DFT results

Crystal; Symmetry; System; experimental value; Method; Remark; Calculated band gap [eV]
Heusler HfNi2Al; Fm-3m; (110) surface, 8.5 Å film; bulk HfNi2Al (Fm-3m): band gap 0 eV (a metal, no gap); TM; -; 0.00
Mg2Ni4C; I41/amd; -; -; BLYP; -; 0.00
ZrTiSi; -; (001) film, about 7 Å thick (on the ordered crystal's own axes), with Nb for the outermost Zr; -; MS-PBEl; -; 0.00
ScNb2O6; P21/c; -; -; HSE06 hybrid DFT; -; 0.00
LiO2; Pbca; -; -; HSE06 hybrid DFT; -; 2.05
Rb2NbO3F; -; (100) surface slab, ≈10 Å thick, Rb → Na substitution at the outermost Rb sites; -; HSEsol; -; 2.35
FeAsTe; P21/c; -; -; DFT-LDA; -; 0.53
SeS3; P1; -; -; r2SCAN+D3(BJ); -; 1.42
Mg2PdAl; P63/mmc; -; -; DFT (PBEsol); -; 0.00
MgTe(100) slab; P42/mnm; 15.5 Å thick; bulk MgTe (F-43m): band gap 3.5 eV (quoted in the Experimental column of Table 1); HSE06 hybrid DFT; -; 3.30
V7Rh(100) slab; I4/mmm; 6.3 Å thick; -; HSE06 hybrid DFT; -; 0.00
La5Ag3; P4/mmm; -; -; HSEsol; -; 0.00
ordered Ta1.5Nb0.5Mn; -; (110) surface slab, slab thickness ca. 9 Å, Miller indices {110} in the underlying cubic lattice, Re substitution at the outermost Mn positions; -; HSE06 hybrid DFT; -; 0.00
CaPtGa2; Cmcm; (001) surface, 6.9 Å film; -; r2SCAN meta-GGA; -; 0.00
NbVO5; Pmn21; -; -; SOGGA; -; 1.82
CrP4; C2/c; (001) surface, 5.3 Å film; -; DFT (PBEsol); -; 0.00
SrMgGaGe2(100) slab; I-4m2; 8.6 Å thick; -; HSE06 hybrid DFT; -; 0.00
Co(111) slab; Fm-3m; 4.0 Å thick; bulk Co (A1, Fm-3m): band gap 0 eV (metallic, no gap); HSE06 hybrid DFT; -; 0.00
HfN; -; (11-20) surface slab, ≈8 Å thick, Hf → Zr substitution at the outermost Hf sites; -; HSE06 hybrid DFT; -; 0.00
HfZrMo2O10; P-1; -; -; TPSSh; -; 3.13
Fe4Ge(110) slab; I4/m; 13.1 Å thick; -; HSE12s; -; 0.00
InGa2Te3; C2/m; -; -; vdW-DF-cx; -; 1.03
MgHgZn2Te2Se2; P1; -; -; HSE06 hybrid DFT; -; 1.69
WIr8(001) slab; I4/mmm; 7.7 Å thick; -; HISS; -; 0.00
Pt5Ni4(110) slab; I4/mmm; 11.3 Å thick; -; r2SCAN meta-GGA; -; 0.00
HfRuNiSi2; I-4m2; -; -; HSE06 hybrid DFT; -; 0.00
GaAl3BAs5(11-20) slab; R3m; 7.8 Å thick; -; DFT-LDA; -; 0.90
SrAg2Te2(100) slab; I4/mmm; 6.3 Å thick; -; r2SCAN meta-GGA; -; 0.00
GeO2(001) slab; C2/m; 10.6 Å thick; bulk GeO2 (rutile, P42/mnm): band gap 4.68 eV (10 K, optical absorption); r2SCAN+rVV10; -; 3.38
RbO2F2(010) slab; C2/m; 8.8 Å thick; -; v2-sregTM; -; 0.88
SrAgBi(110) slab; F-43m; 12.5 Å thick; -; TM; doubtful: the gap is so narrow that the bands may be crossed or inverted; 0.14
SrIn2O4; Fd-3m; -; SrIn2O4 (tunnel structure, Pnma): band gap 3.6 eV; r2SCANh; -; 3.19